Within DFT (PBEsol), MgAl2O4 [Cmcm] is found to have a calculated band gap of 5.1 eV.
Sr₄AuGa [P4/mmm, no. 123] was studied in DFT (r2SCAN), where its volume equals 37 Å³ per atom.
AgCdHgAlS₄ [Ama2, no. 40] was studied in DFT-LDA (remark: doubtful: it includes the strain energy of another functional's geometry), where its energy of mixing from AgCd2AlS4 and AgHg2AlS4 in the Ama2 structure equals 1.265 meV/atom.
The (112̄0) surface of CsSnSb [P6₃mc, no. 186] (9.0 Å thick) was studied in WC, where its electron affinity equals 2.4 eV.
The Oᵢ⁰ defect in MgCdSSe [Cm, no. 8] (relative to the pure elements, supercell of 36 atoms) was studied in hybrid DFT (HSE06), where its formation energy equals -0.6 eV.
chalcopyrite AgInTe₂ was studied in DFT (PBEsol), where its bulk modulus equals 44 GPa. Experiment gives it a bulk modulus of 34.01 GPa (powder).
A neutral Li interstitial in UOSe [P4/nmm] (24-atom cell, from the pure elements) was studied in SevenNet-0 (machine-learned potential), where its formation energy equals 0.2 eV.
Within DFT (r2SCAN), a neutral V vacancy (15-fold site) in V3C [Pmmn] (32-atom cell) is found to have a density of states within about 0.4 eV of the Fermi level of 0.655 states/eV per atom.